Q: What does r2SCAN give for VTaGe4 (space group C2/m) (at 20 GPa)?
A: The density of states within about 0.2 eV of the Fermi energy is 0.292 states/eV per atom.

Q: What does HSEsol give for AgPCO (space group P21/m)?
A: The theoretical electronic band gap is 2.36 eV.

Q: What does r2SCAN give for ZnBa2Si (space group R3m) (at the lattice parameters of Ba2AuSi)?
A: The density of states within about 0.2 eV of the Fermi energy is 0.709 states/eV per atom, the average Fermi velocity is 2.393 10⁵ m/s, the orientationally averaged unscreened plasma frequency is 1.610 eV, the intraband plasma energy for polarisation parallel to the basal plane is 1.662 eV, the ωp ∥ c is 1.500 eV and the mean ρ0 × λ over crystal directions is 52.42 10⁻¹⁶ Ω m².

Q: What does r2SCAN+D3(BJ)+SOC give for MoTiS3Te (space group P3m1) (at p = 4 GPa)?
A: The density of states within about 0.2 eV of the Fermi energy is 0.372 states/eV per atom, the maximum spin magnetic moment on a single atom is 0.513 μ_B and the largest orbital moment magnitude on any atom is 0.027 μ_B.

Task: estimate the r2SCAN result for Pb3Ca2O8 (space group C2/m).
Answer: static k value 11.2

Task: estimate the r2SCAN result for Pt10TaHf (space group C2/m) (biaxially strained by -1% in the (001) plane) (remark: without LO-TO splitting).
Answer: maximum zone-center phonon frequency (no LO-TO splitting) 187 cm⁻¹

Task: estimate the rVV10 result for Cr2Se3S (space group Cm) (remark: doubtful).
Answer: isotropic Poisson ratio (VRH) 0.271

Q: What does WC give for AgInAu (space group R-3m)?
A: The theoretical electronic band gap is 0.00 eV.

Task: estimate the MACE-MPA-0 (machine-learned potential) result for Ni2CoFe (space group P4/mmm) ((001)-plane biaxial strain: +2%, cell clamped out of plane) (remark: without LO-TO splitting).
Answer: maximum zone-center phonon frequency (no LO-TO splitting) 230 cm⁻¹

Task: estimate the PET-MAD-S 1.6 (machine-learned potential) result for Ba6STeSe4 (space group C2/m).
Answer: enthalpy of formation -2.37 eV atom⁻¹

Task: estimate the r2SCAN result for SiGeC2 (space group P-4m2) (remark: doubtful: two programs disagree under PBEsol).
Answer: directionally averaged lattice thermal conductivity at 300 K without isotope scattering 364.3 W m⁻¹ K⁻¹

Task: estimate the r2SCAN result for NiCr (space group P4/mmm).
Answer: density of states within about 0.2 eV of the Fermi energy 1.198 states/eV per atom and average Fermi velocity 2.752 10⁵ m/s

Task: estimate the r2SCAN result for In3CuY (space group I4mm).
Answer: average volume per atom 22.6 Å³ per atom

Q: What does PET-OMat-S (machine-learned potential) give for Cu4PtHf (space group F-43m) (remark: without LO-TO splitting)?
A: The maximum zone-center phonon frequency (no LO-TO splitting) is 347 cm⁻¹.

Task: estimate the PBEsol+DMFT result for TiYB4 (space group Pmma) (m/n superlattice, m = 2, n = 2).
Answer: theoretical electronic band gap 0.00 eV

Q: What does LDA give for AlGaBaS4 (space group P4/nbm)?
A: The hole effective mass mh* harmonically averaged over directions is 0.708 mₑ.

Task: estimate the r2SCAN+D3(BJ) result for Bi4S4ICl3 (space group P3m1) (remark: doubtful).
Answer: hole effective mass mh* harmonically averaged over directions 1.197 mₑ

Task: estimate the EAM (force field) result for AlCu2Ni (space group P4/mmm).
Answer: incompressibility 76 GPa

Q: What does LDA give for RhPdYMg (space group F-43m)?
A: The average Fermi velocity is 4.599 10⁵ m/s.

Q: What does GFN1-xTB (tight binding) give for silicon carbide (SiC) (space group Cmmm) (at p = 3 GPa)?
A: The average volume per atom is 14.9 Å³ per atom.
In experiments on SiC (24-layer polytype, R3m) at ambient pressure, the volume is 10.37 Å³/atom (diffraction).

Q: What does LDA give for PtSnS2Se2 (space group P-6m2)?
A: The density of states within about 0.2 eV of the Fermi energy is 0.475 states/eV per atom.

Task: estimate the PBEsol result for ZnLi2SiSe2S2 (space group C2).
Answer: wavenumber of the lowest-lying optical phonon at the Brillouin zone centre (negative if imaginary) 76.50 cm⁻¹, ⟨ε∞⟩ 5.257 and long-wavelength refractive index n∞ averaged over polarisation directions 2.293

Task: estimate the PBEsol result for Zr2HfB6 (space group P6/mmm).
Answer: electron-phonon resistivity at 300 K 4.9 uOhm cm

Q: What does r2SCAN give for AlZnAuTi (space group Pmmm)?
A: The average volume per atom is 15.6 Å³ per atom.